| Crystal | Symmetry | Case | measured | Method | Calculated energy gap [eV] |
|---|---|---|---|---|---|
| rhombohedral ScCdInO₄ | No. 160 | - | - | PBEsol | 1.23 |
| monoclinic ordered Hf₀.₅Zr₀.₅O₂ | No. 7 | uniaxially strained by -1% along [010] | - | HSE06@PBE | 5.92 |
| rhombohedral magnesium germanium nitride (MgGeN₂) | No. 160 | (0001) biaxial strain, ε = -0.75% | MgGeN2 (Pna21): band gap 4.28 eV (film, optical transmittance) | PBE0@PBE | 2.24 |
| InGaNSb | P3m1 | +2% biaxial strain in the (0001) plane | - | PBEsol | 0.00 |
| stannite-type CZGS | - | - | band gap 2.25 eV (stannite, 300 K, direct) | PBEsol | 0.44 |
| tetragonal BaSrScNbO₆ | No. 129 | uniaxially strained by -3.6% along [110] | - | HSE06 | 1.90 |
| bismuth trichloride (BiCl₃) | - | ultrathin sheet, both in-plane lattice constants changed by -1.2% | - | PBE | 3.50 |
| tetragonal TaSbO₅ | No. 107 | - | - | B3LYP | 3.99 |
| Na2TaNbO6 | Pmm2 | at 3 GPa | - | r2SCAN | 2.46 |
| rhombohedral ordered GaP₀.₂₅As₀.₂₅Sb₀.₅ | No. 160 | - | - | PBE | 0.00 |
| tetragonal NiCuAl₂ | No. 123 | uniaxially strained by +2% along [001] | - | revPBE | 0.00 |
| ZrSn₃S₄Se₄ | - | ultrathin sheet | - | HSE06@PBE | 1.01 |